ZnHfO3(11-20) slab (R3c), 7.9 Å thin film by DFT (PBE) → E_vac − E_CBM 3.08 eV
AlSb by GW (G₀W₀@PBE) → computed electronic band gap 1.65 eV [experiment: band gap 1.63 eV (zincblende)]
WMoSTeSe2 (Pm) by HSE06 hybrid DFT → computed electronic band gap 1.20 eV
MoSiC2 (P-4m2), In incorporated on the Mo sublattice, 1-in-8 replacement by DFT (PBE) → DOS within ~0.4 eV of E_F 0.582 states/eV per atom
CsNaF3 (Pm-3m) by DFT (PBE) (remark: doubtful) → mean atomic volume 19.2 Å3/atom
KCdCl3(010) slab (Pnma), 6.1 Å thin film by DFT (PBE) → E_surf 0.14 J/m2
BaZnAsF(100) slab (P4/nmm), 8.4 Å thin film by DFT (PBE) → ionization energy 3.62 eV
gamma-Y2Si2O7(010) slab (P21/c), 16.2 Å thin film by HSE06@PBE → E_vac − E_CBM 1.84 eV
Ga5AlSb4As2 (C2) by r2SCAN meta-GGA → conduction-band effective mass 0.04 m_0
Sc2O3(100) slab (C2/m), 22.6 Å thin film by DFT (PBEsol) → E_surf 1.05 J/m2
ThOS(100) slab (P4/nmm), 7.9 Å thin film by r2SCAN meta-GGA → computed electronic band gap 2.60 eV [experiment: bulk ThOS (P4/nmm): band gap 2.22 eV (single crystal, single-crystal optical absorption)]
Cd2HgS3 (Cmc21) by PET-OMat-S (machine-learned potential) → enthalpy of formation -0.47 eV per atom
ZnGeN2(010) slab (P21/c), 12.7 Å thin film by MACE-MPA-0 (machine-learned potential) → E_surf 1.28 J/m2
NaLi3TiSe4 (P-43m) by DFT (PBEsol) → enthalpy of formation -1.16 eV per atom
Cu2ScInW4O16 (C2) by PET-OMAD-S (machine-learned potential) → mean atomic volume 11.4 Å3/atom
CaAgGaSb2 (P3m1) by DFT (PBEsol) → DOS within ~0.2 eV of E_F 0.285 states/eV per atom
Ga5PN3As (Cm) by PET-MAD-S 1.6 (machine-learned potential) → polycrystalline longitudinal sound velocity 6.179 km/s, v_t (polycrystal) 3.501 km/s, Debye temperature (elastic) 472.3 K
InSbSe3, neutral Sb-on-Se antisite defect (next to 3 In and 3 Sb) in a sheet, 35-atom simulation cell, with respect to the elemental phases by SevenNet-0 (machine-learned potential) → E_form 0.84 eV
Ga2AlP3 (I-4m2) by DFT (PBEsol) → static dielectric constant κ 11.9
LiIn (Pm-3m) by PET-MAD-S 1.6 (machine-learned potential) → mean atomic volume 19.1 Å3/atom [experiment: LiIn (Fd-3m): volume 19.53 Å³/atom (diffraction)]
ordered AlP0.5Sb0.5 (P-4m2), Ge incorporated on the Sb sublattice, 1-in-8 replacement by DFT (PBEsol) → cell length a 4.058 Å, cell parameter along the c axis 5.877 Å, doped-site bond distance d_avg, averaged over the 4 nearest neighbours 2.440 Å, lattice volume change on a per-atom basis -1.469 %
ordered GeTe0.75S0.25 (Pm-3m) by MS2 (remark: doubtful: the cell and its end members may not have kept one structure) → ΔH_mix relative to GeS (Fm-3m) and GeTe (Fm-3m) 65.77 meV/atom
In3Ga2P4As (R3m) by DFT (PBE) (remark: without LO-TO splitting) → highest optical phonon frequency at Γ 351 cm⁻¹
Ni3Al5 (C2/m), Cd incorporated on the Al sublattice (next to 7 Al and 5 Ni), 1-in-20 replacement by DFT (PBEsol) → substitution energy E_sub 1.08 eV
YRu2Si2 (I4/mmm), (100) surface, 6.2 Å film by DFT (PBEsol) → computed electronic band gap 0.00 eV
Bi2Sb2STe5 (P1), neutral Te monovacancy (site 1 of 5), 30-atom supercell by DFT (PBEsol) → average outward relaxation of the first-neighbor shell around the defect -0.111 Å, greatest distance moved by any host atom 0.407 Å
ordered GaSb0.25P0.75 (P-43m) by revPBE+D3(BJ) (remark: doubtful: it includes the strain energy of another functional's geometry) → enthalpy of formation -0.24 eV per atom
hexagonal CdSe(10-10) slab, 18.7 Å thin film by DFT (PBEsol) → E_surf 0.31 J/m2
Al3Si (P63/mmc) by TPSS → mean atomic volume 15.6 Å3/atom
LiFeP (P4/nmm), (100) surface, 7.4 Å film by DFT (PBEsol) (remark: doubtful: it includes the strain energy of another functional's geometry) → E_surf 1.85 J/m2
WO2 (P63/mmc), neutral O monovacancy, 24-atom supercell by rev-vdW-DF2 → average outward relaxation of the first-neighbor shell around the defect -0.014 Å, greatest distance moved by any host atom 0.016 Å
ZrTiGe2Si2 (C2) by PET-MAD-S 1.6 (machine-learned potential) → Hill shear modulus 76.82 GPa, Young's modulus (Voigt–Reuss–Hill average) 187.2 GPa, Poisson's ratio (Voigt–Reuss–Hill average) 0.219, polycrystalline longitudinal sound velocity 6.066 km/s, v_t (polycrystal) 3.640 km/s, Debye temperature (elastic) 473.3 K